ordered Ge0.5Si0.5O2 (Cc)
functional: DFT-PBEsol
theoretical VBM–CBM gap: 4.3 eV

TiGaBr6 (R-3)
functional: r2SCAN+SOC
theoretical VBM–CBM gap: 0.0 eV

CHf3N2Nb (Imm2), +1% uniaxial deformation along [001], cell otherwise fixed
functional: optB88-vdW
theoretical VBM–CBM gap: 0.0 eV

ordered PbS0.2Se0.6Te0.2 (R3m)
functional: DFT-HSE06
theoretical VBM–CBM gap: 0.9 eV

Sr3Y4O9 (R3)
functional: DFT-HSE06
theoretical VBM–CBM gap: 5.2 eV

C15 CaNi2 (Fd-3m)
functional: LDA (VWN)
theoretical VBM–CBM gap: 0.0 eV
experiment: band gap 0 eV (a metal, no gap)

Ga2Se2Te (P1)
functional: DFT-HSE06
theoretical VBM–CBM gap: 2.0 eV

Al4CdSb4Te (R3m)
functional: DFT-HSE06
theoretical VBM–CBM gap: 1.9 eV

AlNb2Ru4Ti (R3m), R3m ordering, 50% unlike pairs
functional: r2SCAN+SOC
theoretical VBM–CBM gap: 0.0 eV

YPt2Ge2 (P4/nmm)
functional: DFT-HSE06
theoretical VBM–CBM gap: 0.0 eV

Co3FeMnNi2Pt (P2/m), +1.2% (001) biaxial strain
functional: DFT-r2SCAN
theoretical VBM–CBM gap: 0.0 eV

Co3CuTa2 (R-3m)
functional: DFT-HSE06
theoretical VBM–CBM gap: 0.0 eV